r2SCAN+rVV10 predicts that Ca2MnBr6 in C2/m has an energy of formation of -2.1 eV per atom.
HSE predicts that Zr2TiPdTe8 in Pm has a density of states within about 0.4 eV of the Fermi level of 0.304 states/eV per atom.
r²SCAN gives Cu4Zn5 in I4/mmm a calculated band gap of 0.0 eV.
GGA-PBEsol predicts that a (001)-oriented surface of PbBrI in Pnma (slab thickness = 10.6 Å) has a calculated smallest direct gap of 2.267 eV.
PBEsol+DMFT gives Pt$_\text{Ni}$ in ZrFeNi$_{4}$ in F-43m (on 1 of 16 sublattice sites) a largest lasting moment of a d shell in the paramagnet of 2.647 μB and a largest instantaneous moment of a d shell of 2.796 μB.
r²SCAN gives a (010)-oriented surface of Sr$_{2}$PdAg in P2$_{1}$/m (slab thickness = 4.6 Å) (remark: doubtful) a density of states within about 0.2 eV of the Fermi level of 0.623 states/eV per atom.
SG4 predicts that Ca$_{6}$Zn$_{5}$Sn in Immm has a volume of 24 Å³ per atom.
MS-B86bl gives Ru2Co in P-3m1 (remark: doubtful: it includes the strain energy of another functional's geometry) an energy of formation of 0.2 eV per atom.
rVV10 gives Nb$_\text{i}^{×}$ in Hf$_{3}$NbS$_{8}$ in P-3m1 (relative to the pure elements, supercell of 36 atoms) (remark: doubtful: the cells may differ in a second way, such as a distortion that only some of them made, so their differences needn't come from the stated change) a defect formation energy of -1.2 eV.
optB88-vdW predicts that Sc substituting for Ti in TiRhCu4 in F-43m (1 in 4) (remark: doubtful: it includes the strain energy of another functional's geometry) has a substitution energy of -0.7 eV.
HSE06+D3(BJ) predicts that Au substituting for Bi (site 2 of 3) in BiTe in P-3m1 (1 in 18) has a calculated widest gap near the Fermi level of 0.281 eV and a calculated gap between filled and empty levels of 0.000 eV.
PET-MAD-S 1.6 (machine-learned potential) predicts that Pb6S5 in C2/m has a lowest optical phonon at the zone centre (negative if imaginary) of -60.75 cm⁻¹.
r²SCAN predicts that Al$_\text{Ru}^{×}$ (site 2 of 3) in Ta$_{2}$Ru$_{5}$Al$_{3}$ in P-1 (relative to the pure elements, supercell of 30 atoms) has a defect formation energy of 0.9 eV.
MACE-MPA-0 (machine-learned potential) gives Ta$_{4}$TiPt$_{3}$ in Cmmm (remark: doubtful: it relaxed to a cell whose proportions differ from the given one's by over 8%) a shear modulus (Hill average) of 49.72 GPa, a Young's modulus (Hill average) of 139.2 GPa, a highest zone-centre vibration of the computed cell of 190.1 cm⁻¹, an energy of mixing from Ta5Pt3 and Ti5Pt3 in the Cmmm structure of 5.769 meV/atom, a Poisson's ratio (Hill average) of 0.400 and a longitudinal speed of sound in a polycrystal of 4.184 km/s.
BLYP gives PtPd2Al in I4/mcm (remark: doubtful: it includes the strain energy of another functional's geometry) an energy of formation of -0.6 eV per atom.
r²SCAN predicts that a (11-20)-oriented surface of delafossite ScCuO$_{2}$ in R-3m (slab thickness = 9.6 Å) has a calculated smallest direct gap of 2.586 eV. When bulk ScCuO2 (3-layer polytype, R-3m) is measured, the optical gap is 3.88 eV (powder, UV-vis absorption spectra).
OFR2 gives a (110)-oriented surface of AgCl in P4$_{2}$/mnm (slab thickness = 12.5 Å) (remark: doubtful: the cells may differ in a second way, such as a distortion that only some of them made, so their differences needn't come from the stated change) an ionization potential of 6.2 eV. In the lab, AgCl (Fm-3m) shows an ionisation energy of 6 eV (photoemission threshold).
GGA-PBEsol gives Vac$_\text{Ag}^{×}$ in Ni$_{4}$AgIn in F-43m (supercell of 24 atoms) (remark: not the ground state; doubtful) a density of states within about 0.4 eV of the Fermi level of 1.094 states/eV per atom.
HSE gives the (10-10) surface of Sc3AsS2 in P-3m1 (12.9 Å film) a density of states within about 0.2 eV of the Fermi level of 0.322 states/eV per atom.
HSE predicts that CsKLi$_{2}$TiSe$_{4}$ in P2 has an energy of formation of -1.4 eV per atom.
vdW-DF3-opt2 predicts that a (001)-oriented surface of Sc$_{2}$NiAl$_{4}$Si$_{2}$ in I4/mmm (slab thickness = 9.3 Å) has a density of states within about 0.2 eV of the Fermi level of 0.671 states/eV per atom.
MGGAC gives a film with its surfaces parallel to the (10-10) planes of Rb$_{2}$NaRhBr$_{6}$ (~13 Å thick, indexed on the ordered crystal's axes) an ionization potential of 6.1 eV.
GGA-PBEsol gives Y$_\text{Ca}^{×}$ in CaMg$_{6}$Y in P4/mmm (relative to the pure elements, supercell of 32 atoms) a defect formation energy of -0.1 eV.
AM05 predicts that NaCu$_{4}$SeS$_{3}$ in P3m1 (remark: doubtful: it includes the strain energy of another functional's geometry) has an energy of formation of -0.3 eV per atom.
r²SCAN predicts that V3Al in Fm-3m (remark: doubtful: the average over energy may be far from the value at the Fermi level itself, and can even change the other way) has a density of states within about 0.4 eV of the Fermi level of 1.013 states/eV per atom.
HSE gives Vac$_\text{Al}^{×}$ (site 3 of 4) in ordered Sc$_{0.5}$Al$_{0.5}$N in Pm (supercell of 32 atoms) (remark: doubtful: the cell, or its vacuum, may be too small for this result) a calculated widest gap near the Fermi level of 1.708 eV, a calculated gap between filled and empty levels of 1.708 eV, a net spin moment of the cell of 1 μB and a largest spin moment on one atom of 0.300 μB.
HSE predicts that a (11-20)-oriented surface of BaMgAuZn in R3m (slab thickness = 4.7 Å) has a calculated band gap of 0.0 eV.
LDA gives B substituting for Ge (next to 4 Sn) in Sn5Ge7 in P3 (1 in 21) a density of states within about 0.4 eV of the Fermi level of 0.143 states/eV per atom.
LDA gives CoNiAs in Pnma a density of states within about 0.4 eV of the Fermi level of 0.664 states/eV per atom.
rMS-RPBEl predicts that ordered Mg$_{1.75}$Cd$_{0.25}$Rh in Imma (well-separated dopants) has a density of states within about 0.4 eV of the Fermi level of 0.402 states/eV per atom.
r2SCAN+SOC predicts that Pd$_{3}$In in P6$_{3}$/mmc has a volume of 16 Å³ per atom.
r²SCAN gives a (11-20)-oriented surface of Mg$_{2}$PbS$_{3}$ in P-3m1 (slab thickness = 7.6 Å) an electron affinity of 3.1 eV.